With GGA-PBEsol, we obtain for tetragonal actinium nickel germanide AcNiGe (space group P4/nmm) a volume of 21.8 Å³/atom.
Calculations on dolomite-type MgSn(BO₃)₂ with r²SCAN+rVV10 yield a volume of 9.5 Å³/atom. When it is measured, the volume is 9.55 Å³/atom (diffraction).